First-principles data

trigonal Zn$_{2}$SSe (P3m1), at a pressure of 1.5 GPa / DFT (PBEsol) / lowest Γ-point phonon frequency excluding acoustic modes (imaginary reported as negative) 58.10 1/cm / average electronic part of the relative permittivity 6.586
cubic CeTe (Fm$\bar{3}$m) / DFT (PBE) / near-Fermi-level density of states (DOS, window half-width ≈ 0.2 eV) 3.877 states/eV per atom / average band velocity magnitude at E$_{F}$ 0.971 10⁵ m/s / spin polarization around the Fermi energy 75.92 % / maximum local spin moment 0.776 μ_B [experimental value: ordered moment = 0.2 μB (NaCl structure, for Ce)]
monoclinic Ga$_{3}$AlN$_{4}$ (C2/m) / WC (remark: doubtful: it includes the strain energy of another functional's geometry) / E$_{f}$ -0.64 eV/atom
tetragonal AuScTe$_{2}$ (P4/mmm) / PET-MAD-S 1.6 (machine-learned potential) / volume per atom 23.1 Å³/atom
rhombohedral Hg$_{2}$BiCl (R3m) / r2SCAN meta-GGA / near-Fermi-level density of states (DOS, window half-width ≈ 0.2 eV) 0.185 states/eV per atom / average band velocity magnitude at E$_{F}$ 3.313 10⁵ m/s
rock-salt GaP (Fm-3m) / revPBE / near-Fermi-level density of states (DOS, window half-width ≈ 0.2 eV) 0.566 states/eV per atom / average band velocity magnitude at E$_{F}$ 7.830 10⁵ m/s / ΔE relative to the ZB phase 433.5 meV atom⁻¹
tetragonal LuTaPtZn (P4mm) / PET-MAD-S 1.6 (machine-learned potential) / E$_{f}$ -0.47 eV/atom
monoclinic GeSiN$_{2}$O (Cm), -1.5% (001) biaxial strain / HSE06@PBE / computed minimum vertical band gap 5.360 eV
Cd2MnO4 (Fmmm) / MACE-MPA-0 (machine-learned potential) / volume per atom 12.0 Å³/atom
tetragonal AuAlO$_{2}$ (P4/mmm) / PBE+D3(BJ) / volume per atom 12.6 Å³/atom
triclinic NaMnO$_{2}$ (P$\bar{1}$), -1.2% (001) biaxial strain / DFT (PBEsol) / maximum first-shell bond length around sodium 2.396 Å / strain perpendicular to the (001) plane 0.689 %
cubic ReO$_{3}$ / DFT (PBEsol) (remark: doubtful) / lattice parameter a 3.768 Å [experimental value: a = 3.734 Å (simple cubic)]
anatase TiO$_{2}$, +1% (001) biaxial strain / PET-MAD-S 1.6 (machine-learned potential) / strain energy per atom 2.040 meV atom⁻¹ / avg. in-plane stress (+ = tension) 2.868 GPa
tetragonal perovskite PbTiO$_{3}$ / DFT (PBE) / lattice parameter a 3.837 Å / unit-cell parameter c 4.754 Å / theoretical density 7.189 g/cm³ / avg. NN distance r$_{NN}$ 1.990 Å [experimental value: a = 3.903, c = 4.154 Å (tetragonal perovskite, 293 K), density = 7.72 g/cm³ (ceramic)]
Ga2AlN3 (Cm), +3% uniaxial strain along [100], other dimensions held / DFT (PBEsol) / orientationally averaged effective hole mass (harmonic average) 0.518 m_e / strain energy per atom 10.29 meV atom⁻¹ / axial stress under uniaxial loading (tensile positive) 9.925 GPa
tetragonal PbCaNb$_{2}$O$_{6}$ (P4/mmm) / MACE-MPA-0 (machine-learned potential) / lowest Γ-point phonon frequency excluding acoustic modes (imaginary reported as negative) -110.3 1/cm
CuAu-I GaAlAs$_{2}$ / GW (G₀W₀@PBE) / computed minimum vertical band gap 1.945 eV
2H-CuAlO$_{2}$, at a pressure of 15 GPa / GLLB-SC / computed minimum vertical band gap 4.402 eV
monoclinic Cs$_{4}$Cr$_{2}$S$_{5}$ (Cm) / PET-OMat-S (machine-learned potential) / lowest Γ-point phonon frequency excluding acoustic modes (imaginary reported as negative) 29.74 1/cm
tetradymite-type Sb$_{2}$SeTe$_{2}$, -0.8% (0001) biaxial strain / PET-OMAD-S+D3(BJ) (machine-learned potential) / lowest Γ-point phonon frequency excluding acoustic modes (imaginary reported as negative) 52.49 1/cm
HfTiO4 (P21212), +1.5% shear strain between [100] and [010] / r2SCAN meta-GGA / computed band gap 3.13 eV [experimental value: HfTiO4 (orthorhombic, Pbcn): optical gap = 3.42 eV (film, as deposited, indirect allowed transition, XPS Hf:Ti 0.48:0.52, optical absorption)]
trigonal In$_{4}$AlBP$_{6}$ (P3m1) / LAK (remark: doubtful: it includes the strain energy of another functional's geometry) / E$_{f}$ -0.23 eV/atom
cubic Cd$_{4}$N (Pm$\bar{3}$m) / r²SCAN+rVV10 / volume per atom 19.3 Å³/atom
cubic perovskite BaZrO$_{3}$, -1.6% [110] uniaxial strain / HSE06@PBE / computed band gap 4.95 eV [experimental value: unstrained BaZrO3 (perovskite, Pm-3m): band gap = 5.0 eV (powder, optical spectroscopy)]